Calculated properties

| Crystal | Symmetry | Case | observed | Theory | Remark | Result |
|---|---|---|---|---|---|---|
| KLaHf2Se6 | P4/mmm | - | - | LDA | doubtful: the gap is so narrow that the bands may be crossed or inverted | calculated band gap 0.1 eV |
| AuInSb2 | P3m1 | - | - | GGA-PBEsol | - | calculated band gap 0.0 eV |
| Ni2Co2SiGe | P3m1 | - | - | SCAN | - | net magnetic moment 0.3 μB per atom |
| GaScYN3 | P3m1 | -1% isotropic strain within the (0001) plane | - | GGA-PBE | - | lowest optical phonon at the zone centre (negative if imaginary) 88.81 cm⁻¹; mean electronic relative permittivity 9.686 |
| GeC | R3m | - | - | r²SCAN | - | lattice constant a 3.228 Å; lattice constant c 39.66 Å; density 5.891 g/cm³; mean distance to the nearest neighbour 1.977 Å; shortest distance from Ge to another atom 1.977 Å |
| Cu2K3Rb3O2 | P-4m2 | - | - | SevenNet-0 (machine-learned potential) | - | elastic constant C44 9.79 GPa |
| Fe3Mn | Pm-3m | - | - | GGA-PBEsol | doubtful | density 9.273 g/cm³; mean distance to the nearest neighbour 2.415 Å; lattice constant a 3.415 Å; mean distance from the Mn site to its 12 nearest neighbours 2.415 Å |
| W2LaLiSe8 | I-4 | - | - | HSE06@PBE | - | calculated smallest direct gap 1.180 eV |
| β-Ge3N4 | P63/m | uniaxially strained by -0.75% along [1-100] | - | GGA-PBEsol | - | calculated band gap 2.2 eV |
| EuFeC4 | Pbam | - | - | PBE+U | - | lattice constant a 5.016 Å; lattice constant b 9.695 Å; lattice constant c 5.236 Å |
| hexagonal La2O3 | P-3m1 | (0001)-plane biaxial strain: -2.4%, cell clamped out of plane | - | GGA-PBE | - | energy relative to the unstrained cell 20.45 meV/atom; mean in-plane stress, positive in tension -8.594 GPa |
| Nb2YLaO8 | C2 | +4.5% isotropic strain within the (010) plane | - | GGA-PBEsol | - | calculated band gap 3.4 eV |
| WPtS2Se2 | C2/m | - | - | rVV10 | - | density of states within about 0.2 eV of the Fermi level 0.483 states/eV per atom |
| GaSc2Y2N5 | R3m | -2% isotropic strain within the (0001) plane | - | GGA-PBEsol | - | strain normal to the (0001) plane 1.036 % |
| AlB2-type WB2 | - | - | volume 8.03 Å³/atom (diffraction) | GGA-PBE | - | volume 9 Å³ per atom |
| NiCd2H4 | Cmmm | - | - | GGA-PBEsol | - | density of states within about 0.4 eV of the Fermi level 0.109 states/eV per atom |
| NiPdMnFe | Pmmm | lattice parameters set to FePtPdNi values | - | GGA-PBEsol | - | mean distance to the nearest neighbour 2.620 Å; mean distance from the Mn site to its 12 nearest neighbours 2.645 Å |
| TaLi7O6 | R3 | +0.5% isotropic strain within the (0001) plane | - | GGA-PBE | - | lattice constant a 5.601 Å; lattice constant c 14.66 Å; density 4.071 g/cm³; mean distance to the nearest neighbour 1.943 Å; shortest distance from Ta to its first shell of neighbours 1.999 Å; longest distance from Ta to its first shell of neighbours 2.049 Å |
| InNi2ZrCd | Cmmm | uniaxially strained by -1% along [001] | - | GGA-PBEsol | - | volume 17 Å³ per atom |
| AlLuLa2O6 | C2/m | - | - | PBE0@PBE | - | calculated smallest direct gap 6.935 eV |
| zinc-blende ZnTe | - | - | band gap 2.25 eV (sphalerite, at Γ) | GGA-PBEsol | - | calculated smallest direct gap 1.278 eV |
| GeTa4C4Sn | P3m1 | - | - | rev-vdW-DF2 | - | density of states within about 0.2 eV of the Fermi level 0.298 states/eV per atom |
| Ti2NbHfSi4 | Pmmm | at 4 gigapascals | - | r²SCAN | - | volume 15 Å³ per atom |
| CuCo | P3m1 | +1.5% isotropic strain within the (0001) plane | - | GGA-PBE | - | strain normal to the (0001) plane -0.904 % |
| NaInO | P4/mmm | - | - | GGA-PBEsol | - | density of states within about 0.2 eV of the Fermi level 0.217 states/eV per atom; mean Fermi velocity 5.916 10⁵ m/s |
| HfSiTe | P4/nmm | - | volume 21.84 Å³/atom (diffraction) | PBE+D3(BJ) | - | volume 21 Å³ per atom |
| TaBiSr2O6 | Pmm2 | - | - | LDA | doubtful | hole mass (harmonic mean over directions) 1.104 m_e |
| Al4As3Sb | Cm | +1% biaxial strain in the (010) plane | - | r2SCAN+D3(BJ) | doubtful | mean electron effective mass 0.13 electron masses |
| kochkarite (PbBi4Te7) | P-3m1 | -1.5% biaxial strain in the (0001) plane | PbBi4Te7 (P-3m1): electron mass 0.29 m_e (effective carrier mass, strongly degenerate n-type, plasma edge reflectivity) | PBE+D3(BJ) | - | mean electron effective mass 0.11 electron masses |
| Be3Cd3S5Se | Cm | - | - | GGA-PBEsol | - | hole mass (harmonic mean over directions) 0.514 m_e |
| Al3AsSb2 | Imm2 | - | - | RPBE | - | volume 29 Å³ per atom |
| NbScPS2 | R3m | -0.5% isotropic strain within the (0001) plane | - | optB88-vdW | - | volume 20 Å³ per atom |